{"formula": "anti-NiAs-type NbN", "case": "pH: 7", "xc": "a Pourbaix diagram (r²SCAN, with tabulated energies of ions and oxides)", "aqueous decomposition free energy ΔG_pbx at 0 V and pH 7 [eV/atom]": 0.99, "atomic fraction lost to dissolution or gas evolution at pH 7 and 0 V (excluding O and H) [%]": 50, "Pilling–Bedworth ratio for the O-containing solids formed at pH 7 and 0 V": 2.0}